First-principles data

With rev-vdW-DF2, we obtain for MnPS3 in C2/m (-1.6% equibiaxial strain in (001)) an a-axis lattice constant of 5.898 Å, a b lattice parameter of 10.23 Å, a c lattice constant of 6.728 Å, a volumetric mass density of 3.114 g/cm3, an average nearest-neighbour interatomic distance of 2.139 Å and a d_min(P–first shell) of 2.036 Å. When MnPS3 (C2/m) is measured, a = 6.083, b = 10.534, c = 6.801 Å (powder XRD refinement, on the paper's own axes).
With DFT (PBEsol), we obtain for hexagonal La2O3 in P-3m1 (-2.4% biaxial strain in the (0001) plane) an a-axis lattice constant of 3.816 Å, a c lattice constant of 6.232 Å, a volumetric mass density of 6.883 g/cm3, an average nearest-neighbour interatomic distance of 2.386 Å, a d_min(La–first shell) of 2.312 Å and a distance from lanthanum to the furthest atom in its first coordination sphere of 2.684 Å. In experiments on unstrained La2O3 (P-3m1), the density is 6.51 g/cm³ (theoretical full density). In experiments on unstrained La2O3 (hexagonal, P-3m1), a = 3.937, c = 6.13 Å.
Calculations on HfVRe in Imma with DFT (PBEsol) yield an a-axis lattice constant of 5.152 Å, a b lattice parameter of 5.183 Å, a c lattice constant of 7.284 Å, a volumetric mass density of 14.20 g/cm3 and an average nearest-neighbour interatomic distance of 2.725 Å.
With DFT (PBE), we obtain for PbCaHf2O6 in P4/mmm (3 GPa) an a-axis lattice constant of 5.827 Å, a c lattice constant of 4.119 Å, a volumetric mass density of 8.312 g/cm3, an average nearest-neighbour interatomic distance of 2.228 Å and an average Pb-site bond length (12 nearest neighbors) of 2.935 Å.
Calculations on LaYTa2O8 in P2 with DFT (PBEsol) yield an a-axis lattice constant of 5.198 Å, a b lattice parameter of 5.555 Å, a c lattice constant of 5.379 Å, a volumetric mass density of 7.730 g/cm3, an average nearest-neighbour interatomic distance of 1.992 Å and a cell angle beta (conventional cell) of 96.95 degrees.
Calculations on marcasite-type RuSb2 in Pnnm (+1.5% equibiaxial strain in (100)) with DFT (PBEsol) yield an a-axis lattice constant of 5.893 Å, a b lattice parameter of 6.760 Å, a c lattice constant of 3.223 Å, a volumetric mass density of 8.912 g/cm3, an average nearest-neighbour interatomic distance of 2.637 Å and a d_min(Ru–first shell) of 2.637 Å. Experimentally, RuSb2 (Pnnm) has a = 5.951, b = 6.674, c = 3.179 Å (diffraction, on the paper's own axes). Experimentally, unstrained RuSb2 (loellingite, Pnnm) has a density of 9.063 g/cm³ (298 K).
With DFT (PBE), we obtain for Cu2Ni3Sn2 in Cm (-1.2% equibiaxial strain in (100)) an a-axis lattice constant of 11.34 Å, a b lattice parameter of 3.919 Å, a c lattice constant of 5.212 Å, a volumetric mass density of 8.317 g/cm3, an average nearest-neighbour interatomic distance of 2.430 Å and a d_min(Sn–first shell) of 2.512 Å.
With DFT (r2SCAN), we obtain for Ta3Nb2N5 in Amm2 an a-axis lattice constant of 2.881 Å, a b lattice parameter of 2.943 Å, a c lattice constant of 25.50 Å, a volumetric mass density of 12.27 g/cm3, an average nearest-neighbour interatomic distance of 2.218 Å and a d_min(Nb–first shell) of 2.234 Å.
With DFT (PBEsol), we obtain for Na3V6N11 in P4bm (at 4 GPa) an a-axis lattice constant of 10.31 Å, a c lattice constant of 4.831 Å, a volumetric mass density of 3.420 g/cm3, an average nearest-neighbour interatomic distance of 1.892 Å, a d_min(Na–first shell) of 2.589 Å and a distance from sodium to the furthest atom in its first coordination sphere of 3.316 Å.
Calculations on WReSe2Te2 in P3m1 with r²SCAN+D3(BJ) yield an a-axis lattice constant of 3.458 Å, a c lattice constant of 13.35 Å, a volumetric mass density of 9.410 g/cm3 and an average nearest-neighbour interatomic distance of 2.586 Å.
Calculations on InI in Cmcm with DFT (r2SCAN) yield an a-axis lattice constant of 4.881 Å, a b lattice parameter of 12.89 Å, a c lattice constant of 4.818 Å, a volumetric mass density of 5.298 g/cm3 and an average nearest-neighbour interatomic distance of 3.222 Å. In the lab, it shows a = 4.75, b = 12.76, c = 4.91 Å (diffraction, on the paper's own axes) and a density of 5310 kg/m³.
With DFT (r2SCAN), we obtain for TiTa7Al2C6 in P3m1 (-0.5% equibiaxial strain in (0001)) an a-axis lattice constant of 3.105 Å, a c lattice constant of 24.22 Å, a volumetric mass density of 11.83 g/cm3, an average nearest-neighbour interatomic distance of 2.264 Å, a d_min(C–first shell) of 2.115 Å and a distance from carbon to the furthest atom in its first coordination sphere of 2.245 Å.
Calculations on Nb2CN in P-3m1 (+1% equibiaxial strain in (0001)) with DFT (PBEsol) yield an a-axis lattice constant of 3.043 Å, a c lattice constant of 5.396 Å, a volumetric mass density of 8.128 g/cm3, an average nearest-neighbour interatomic distance of 2.208 Å, a d_min(N–first shell) of 2.230 Å and a distance from nitrogen to the furthest atom in its first coordination sphere of 2.230 Å.
With DFT (PBE), we obtain for Sn2GeSiO8 in R3m an a-axis lattice constant of 5.872 Å, a c lattice constant of 28.87 Å, a volumetric mass density of 2.694 g/cm3 and an average nearest-neighbour interatomic distance of 1.718 Å.
Calculations on Hf2Zr4CB5 in P3m1 (uniaxial strain ∥ [0001]: -3%) with DFT (PBEsol) yield an a-axis lattice constant of 3.415 Å, a c lattice constant of 16.31 Å, a volumetric mass density of 7.945 g/cm3, an average nearest-neighbour interatomic distance of 2.377 Å, a d_min(Hf–first shell) of 2.331 Å and a distance from hafnium to the furthest atom in its first coordination sphere of 2.432 Å.
With DFT (PBEsol), we obtain for Mg3ZnF8 in Pmmm an a-axis lattice constant of 3.077 Å, a b lattice parameter of 6.572 Å, a c lattice constant of 6.588 Å, a volumetric mass density of 3.618 g/cm3 and an average nearest-neighbour interatomic distance of 1.991 Å.